[revPBE] WZ aluminium arsenide: volume per atom = 24.1 A^3/atom; vs lab value: AlAs (F-43m): volume 22.67 Å³/atom (diffraction)
[r²SCAN] Au2Ba3O6 in I4/mmm: volume per atom = 16.9 A^3/atom